Computed values

Q: What does DFT (PBE) give for Li2YSi (Cmcm, orthorhombic)?
A: The formation energy from the elements is -0.35 eV atom⁻¹.

Task: estimate the r²SCAN+U result for Cr2F5 (C2/m, monoclinic).
Answer: formation energy from the elements -2.85 eV atom⁻¹

Q: What does r2SCAN meta-GGA give for Mn4NiBi4 (P63/mmc, hexagonal)?
A: The formation energy from the elements is 0.02 eV atom⁻¹.

Q: What does r2SCAN meta-GGA give for CrO2 (Pbcn)?
A: The formation energy from the elements is -2.15 eV atom⁻¹.
In experiments on CrO2 (P42/mnm), the formation enthalpy is -598 kJ/mol (298 K).

Task: estimate the r²SCAN+rVV10 result for W2MoO2Br11 (P1).
Answer: formation energy from the elements -0.92 eV atom⁻¹

Q: What does r2SCAN meta-GGA give for K2S3O10 (C2, monoclinic)?
A: The formation energy from the elements is -1.63 eV atom⁻¹.

Q: What does r2SCAN meta-GGA give for Cs2AuF5 (C2/m, monoclinic)?
A: The formation energy from the elements is -2.17 eV atom⁻¹.

Q: What does r²SCAN+rVV10 give for Na4SnSe4 (P-43m, cubic)?
A: The formation energy from the elements is -0.87 eV atom⁻¹.

Task: estimate the r²SCAN+rVV10 result for BeAs2 (C2/c, monoclinic).
Answer: formation energy from the elements -0.24 eV atom⁻¹

Q: What does DFT (PBE) give for CsRhAuAs (P4/nmm, tetragonal)?
A: The formation energy from the elements is -0.46 eV atom⁻¹.

Task: estimate the r2SCAN meta-GGA result for BaRh2As2 (P3221, trigonal).
Answer: formation energy from the elements -0.89 eV atom⁻¹

Task: estimate the r²SCAN+U+rVV10 result for FeCl2·2H2O (Cm).
Answer: formation energy from the elements -1.11 eV atom⁻¹
Measurements on FeCl2(H2O)2 (C2/m) find a formation enthalpy of -953.1 kJ/mol (298 K).

Task: estimate the HSE06 hybrid DFT result for Li2ZnB2O5 (P1).
Answer: formation energy from the elements -2.28 eV atom⁻¹

Task: estimate the r²SCAN+U result for Li2MgTi3O8 (R-3m, rhombohedral).
Answer: formation energy from the elements -3.07 eV atom⁻¹

Q: What does r2SCAN meta-GGA give for ScCoSi (P4/nmm)?
A: The formation energy from the elements is -0.74 eV atom⁻¹.

Task: estimate the HSE06 hybrid DFT result for NaInTe2 (I-42d, tetragonal).
Answer: formation energy from the elements -0.73 eV atom⁻¹

Task: estimate the r²SCAN+U+rVV10 result for Fe(OH)2 (P21, monoclinic).
Answer: formation energy from the elements -1.24 eV atom⁻¹
When Fe(OH)2 (C6 type, P-3m1) is measured, the formation enthalpy is -569 kJ/mol (298.15 K).

Q: What does r2SCAN meta-GGA give for Cs2ThCl6 (P-3m1, trigonal)?
A: The formation energy from the elements is -2.50 eV atom⁻¹.
Experiment gives it a formation enthalpy of -2128 kJ/mol (298 K, solution calorimetry in hydrochloric acid).

Q: What does r²SCAN+rVV10 give for IrSbSe2S (Pnma, orthorhombic)?
A: The formation energy from the elements is -0.38 eV atom⁻¹.

Task: estimate the r2SCAN meta-GGA result for RbCd3RhO5 (P2/m).
Answer: formation energy from the elements -1.16 eV atom⁻¹

Q: What does r²SCAN+rVV10 give for CsAuO2 (Pnma, orthorhombic)?
A: The formation energy from the elements is -0.90 eV atom⁻¹.

Task: estimate the DFT (PBE) result for Hf5Ga3 (P63/mcm, hexagonal).
Answer: formation energy from the elements -0.44 eV atom⁻¹
Experimentally, it has a formation enthalpy of -363.2 kJ/mol (298 K, direct synthesis calorimetry).

Task: estimate the r2SCAN meta-GGA result for CsRhPb4 (I4/mcm, tetragonal).
Answer: formation energy from the elements -0.24 eV atom⁻¹

Task: estimate the r2SCAN meta-GGA result for Mn2Co4GaP (R-3m, rhombohedral).
Answer: formation energy from the elements -0.33 eV atom⁻¹